Simulation summary

At the r2SCAN level, tetragonal Cs$_2$HgPdF$_6$ (space group I4/mmm, No. 139) shows a formation energy of -2.16 eV atom⁻¹.
According to PBE, orthorhombic LiBS$_2$ (space group Pna2$_1$, No. 33) has a formation energy of -0.79 eV atom⁻¹.
At the PBE level, hexagonal WBe$_2$ (space group P6/mmm, No. 191) shows a formation energy of -0.12 eV atom⁻¹.
At the r2SCAN+U level, orthorhombic CsFe$_2$F$_7$ (space group Pmma, No. 51) shows a formation energy of -2.76 eV atom⁻¹.
At the r2SCAN level, tetragonal Li$_2$YAu$_4$ (space group I4/mmm, No. 139) shows a formation energy of -0.69 eV atom⁻¹.
According to r2SCAN, tetragonal Cs$_2$NaScF$_6$ (space group P4/mmm, No. 123) has a formation energy of -3.55 eV atom⁻¹.
According to r2SCAN, Na4FeO3 (space group Cmc21) has a formation energy of -1.48 eV atom⁻¹. In experiments on Na4FeO3 (Cc), the formation enthalpy is -1206 kJ/mol (298 K, acid solution calorimetry).
According to r2SCAN, hexagonal ZnTiN$_2$ (space group P6$_3$mc, No. 186) has a formation energy of -1.01 eV atom⁻¹.
According to r2SCAN+rVV10, triclinic K$_{35}$F$_{37}$ (space group P-1, No. 2) has a formation energy of -2.88 eV atom⁻¹.
At the r2SCAN level, tetragonal ZrCo$_4$Ge$_2$ (space group P4$_2$/mnm, No. 136) shows a formation energy of -0.29 eV atom⁻¹.
According to r2SCAN, monoclinic CdFeMo$_2$O$_8$ (space group P2, No. 3) has a formation energy of -1.90 eV atom⁻¹.
At the PBE level, tetragonal Fe$_2$CrGe (space group I4/mmm, No. 139) shows a formation energy of -0.03 eV atom⁻¹.